Calculated properties

With DFT-r2SCAN, we obtain for the (104) surface of yttrium molybdenum nitride YMoN2 (Pnma) a surface energy γ of 2.0 J/m2.
Calculations on tetragonal spinel trimanganese tetroxide with DFT-r2SCAN (remark: without LO-TO splitting) yield a highest-frequency Γ mode without LO–TO splitting of 629 cm^-1. Experimentally, it has a highest zone-centre phonon of 660 cm⁻¹ (tetragonal spinel, single crystal, 300 K, Raman scattering).
Calculations on lithium orthoantimonate (P2/c) with r2SCANh yield a computed band gap Eg of 5.1 eV.
Calculations on ilmenite-type magnesium metasilicate with DFT-r2SCAN yield a D_calc of 3.80 g/cc, an energy above the convex hull of competing phases of 109 meV atom⁻¹ and a cohesion energy of 5.94 eV/atom. Measurements on MgSiO3 (R-3) find a density of 3.795 g/cm³ (ilmenite structure, 298 K).
Calculations on the (10-10) surface of Ca3Fe3SbSi2O14 (P321) with r2SCAN+U+rVV10 yield a surface energy γ of 1.2 J/m2.
Calculations on YVO4 (I41/amd) with r2SCANh yield a high-frequency dielectric constant of 3.81, a minimum optical phonon frequency at q = 0 of 95 cm^-1 and a maximum zone-center phonon frequency with LO-TO splitting of 987 cm^-1.
Calculations on the tantalum vanadium oxide TaV2O6 (P1) with r2SCAN+U yield a maximum atomic magnetic moment μ_max of 1.46 Bohr magnetons, a magnetization of 0.00 T and a lowest energy among non-FM spin configurations, referenced to FM of -2 meV per magnetic atom.
With DD-RSH-CAM with spin-orbit coupling, we obtain for lithium metathiogermanate (Cc) a computed energy by which the lowest direct gap exceeds the band gap with the DD-RSH-CAM functional of 0.03 eV.
With DFT-r2SCAN, we obtain for YZr3N4 (Cmmm) a bulk modulus of 239 GPa.
Calculations on the yttrium tin telluride Y10Sn3Te3 (P-62m) with r2SCAN+rVV10 yield a bulk modulus of 67 GPa.
Calculations on silver monoxide (111) (P21/c) with DFT-r2SCAN yield a surface energy γ of 0.8 J/m2.
Calculations on HgGa4As4Se (R3m) (temperature: 300) with Boltzmann equation in PET-MAD, on a structure that the potential relaxed and DFT didn't yield a mean LTC at 300 K (phonon Boltzmann equation, machine-learned force field) of 5.39 W/mK, a largest principal value of the lattice thermal conductivity tensor at 300 K (machine learning interatomic potential, phonon BTE) of 7.09 W/mK, a smallest principal value of the MLIP-based BTE lattice thermal conductivity tensor at 300 K of 1.97 W/mK, a max-to-min anisotropy ratio of the phonon thermal conductivity at 300 K from BTE calculations with a machine-learned force field of 3.60, an isotopically pure mean κL at 300 K (MLIP, BTE) of 5.47 W/mK and a MLIP-BTE average phonon linewidth normalized by frequency at 300 K of 1.70 %.
With DFT-r2SCAN, we obtain for the calcium vanadium oxide CaVO2 (R-3m) a maximum atomic magnetic moment μ_max of 2.12 Bohr magnetons, a magnetization of 0.00 T and a lowest energy among non-FM spin configurations, referenced to FM of -176 meV per magnetic atom.
Calculations on Zr3GeO (Cmcm) with DFT-r2SCAN yield a bulk modulus of 159 GPa.
Calculations on ordered CdSe0.5S0.5 (P3m1) with HSEsol (remark: without LO-TO splitting) yield a highest-frequency Γ mode without LO–TO splitting of 271 cm^-1.
Calculations on AgMg2GaTe4 (I-4) with DD-RSH-CAM with spin-orbit coupling yield a computed band gap Eg of 2.1 eV.